Calculated properties

Task: estimate the r2SCAN+D3(BJ) result for SbBN2 (R3, #146) (remark: doubtful).
Answer: hole conductivity effective mass (directional harmonic mean) 3.672 mₑ

Task: estimate the PBE result for ordered Sn0.5Si0.5O2 (C2, #5) (-1% biaxial strain in the (001) plane).
Answer: effective mass of electrons 0.65 mₑ

Q: What does HSEsol give for AgCrS2 (R3m, #160) (-1% biaxial strain in the (0001) plane)?
A: The net spin moment is 0.75 Bohr magnetons per atom.

Q: What does LDA give for V2TaNbO8 (C2/m, #12) (-1.5% biaxial strain in the (100) plane)?
A: The density of electronic states g(E) within roughly 0.4 eV on either side of the Fermi level is 0.567 states/eV per atom, the spin polarization near EF is 60.27 %, the largest single-site spin moment (m_max) is 1.371 μ_B, the E(ε) − E(0) is 3.677 meV atom⁻¹ and the average in-plane stress (tensile positive) is -3.605 GPa.

Task: estimate the SevenNet-0 (machine-learned potential) result for TiSe2O6 (P21/c) (+3% biaxial strain in the (100) plane, other dimensions held).
Answer: frequency of the lowest Γ-point optical mode (negative values denote imaginary frequencies) 41.02 cm^-1

Task: estimate the r2SCAN result for HfZrVN3 (P3m1, #156) (-2.4% biaxial strain in the (0001) plane) (remark: doubtful).
Answer: density of electronic states g(E) within roughly 0.2 eV on either side of the Fermi level 0.460 states/eV per atom, E(ε) − E(0) 17.44 meV atom⁻¹ and average in-plane stress (tensile positive) -11.18 GPa

Q: What does LDA give for α-PbO (P4/nmm, #129) (-0.5% biaxial strain in the (001) plane)?
A: The frequency of the lowest Γ-point optical mode (negative values denote imaginary frequencies) is 91.18 cm^-1.

Task: estimate the LDA result for GaAl2B3As6 (P3m1, #156).
Answer: calculated bandgap 0.18 eV

Task: estimate the PBE+D3 result for LaCuSTe (P2_1/c, #14).
Answer: cell volume per atom 23.4 Å³ per atom
Measurements on LaCuSTe (P21/c) find a volume of 23.46 Å³/atom (153 K, diffraction).

Q: What does PBE give for ScLa2InO6 (R3, #146)?
A: The cell volume per atom is 14.3 Å³ per atom.

Task: estimate the r2SCAN+rVV10 result for MoReS4 (P-6m2, #187).
Answer: density of electronic states g(E) within roughly 0.2 eV on either side of the Fermi level 0.598 states/eV per atom

Q: What does PBEsol give for CaNi2O4 (I4_1/a, #88) (+1.2% biaxial strain in the (001) plane)?
A: The largest single-site spin moment (m_max) is 0.655 μ_B, the E(ε) − E(0) is 1.772 meV atom⁻¹ and the average in-plane stress (tensile positive) is 2.322 GPa.

Q: What does r2SCAN+rVV10 give for Pb2ZrSiO6 (Amm2)?
A: The effective mass of electrons is 0.31 mₑ.

Q: What does LDA give for hexagonal MnTe (+0.8% biaxial strain in the (0001) plane)?
A: The net spin moment is 0.00 Bohr magnetons per atom.

Task: estimate the PET-OMAD-S (machine-learned potential) result for δ-TiN (+0.8% uniaxial strain along [111]).
Answer: E(ε) − E(0) 0.659 meV atom⁻¹ and uniaxial stress (+ tensile, − compressive) 2.832 GPa

Q: What does HSE06@PBE give for ordered W0.5Mo0.5Se2 (P-6m2, #187) (+2% biaxial strain in the (0001) plane) (remark: doubtful: the k-points may have missed a band edge, or a crossing of bands)?
A: The calculated Eg^dir is 1.717 eV.
As measured, unstrained W0.5Mo0.5Se2 (alloy, P63/mmc) has a smallest direct gap of 1.6 eV (80 K, reflectance).

Task: estimate the r2SCAN result for TiBiSc2O6 (R32, #155) (remark: doubtful).
Answer: density of electronic states g(E) within roughly 0.2 eV on either side of the Fermi level 0.144 states/eV per atom and spin polarization near EF 95.09 %

Task: estimate the Stillinger-Weber (force field) result for CdZnSeTe (R3m, #160) (-2.4% biaxial strain in the (10-10) plane).
Answer: cell volume per atom 27.1 Å³ per atom

Q: What does PBEsol give for CdZn3S2Te2 (Amm2, #38) (Imm2 order)?
A: The cell volume per atom is 24.7 Å³ per atom.

Q: What does LDA give for CdSnP2 (R3m, #160) (-2.4% uniaxial strain along [1-100])?
A: The density of electronic states g(E) within roughly 0.2 eV on either side of the Fermi level is 0.137 states/eV per atom, the E(ε) − E(0) is 2.073 meV atom⁻¹ and the uniaxial stress (+ tensile, − compressive) is -1.177 GPa.

Q: What does PBE give for ordered Ge0.5Sn0.5O2 (Cmmm, #65) (remark: doubtful)?
A: The ε∞ (isotropic average) is 4.869.

Task: estimate the PBE result for MgGeN2 (P3m1, #156) (remark: without LO-TO splitting).
Answer: highest phonon wavenumber at q = 0 (without LO–TO splitting) 796 cm^-1

Task: estimate the PBEsol result for TiHfCN (P4/mmm) (remark: without LO-TO splitting).
Answer: highest phonon wavenumber at q = 0 (without LO–TO splitting) 643 cm^-1

Q: What does PBE give for HfSi3C4 (P3m1, #156)?
A: The calculated bandgap is 0.87 eV.

Task: estimate the PBE result for W2AlN3 (Immm, #71) (at 8 GPa).
Answer: density of electronic states g(E) within roughly 0.2 eV on either side of the Fermi level 0.252 states/eV per atom

Q: What does optB88-vdW give for CrSBr (Pmmn) (spins alternating (110) planes)?
A: The largest single-site spin moment (m_max) is 2.913 μ_B and the energy difference ΔE relative to the ferromagnetically initialised solution is 45.40 meV per Cr atom.
Experimentally, CrSBr (orthorhombic FeOCl-type, Pmmn) has an ordered moment of 3.09 μB (for Cr, 1.8 K, neutron powder diffraction).

Task: estimate the PBE+D3 result for In6S2Se3Te4 (Cm, #8).
Answer: enthalpy of formation -0.46 eV/atom

Task: estimate the LDA result for FeSi (F-43m, #216).
Answer: largest single-site spin moment (m_max) 0.000 μ_B

Task: estimate the rSCAN result for Hf2W2AlC3 (P-3m1, #164).
Answer: density of electronic states g(E) within roughly 0.4 eV on either side of the Fermi level 0.310 states/eV per atom

Task: estimate the PET-OMat-S (machine-learned potential) result for ordered Ni3Ge0.5Si0.5 (P4/mmm, #123) (-2% uniaxial strain along [001]).
Answer: cell volume per atom 11.0 Å³ per atom

Q: What does SevenNet-0 (machine-learned potential) give for Ca2MnVO6 (P4/mmm)?
A: The cell volume per atom is 11.3 Å³ per atom.

Task: estimate the MACE-MPA-0 (machine-learned potential) result for CuAlO2 (P3m1).
Answer: bulk modulus K 91 GPa
Measurements on CuAlO2 (R-3m) find a bulk modulus of 200 GPa (high-pressure X-ray diffraction).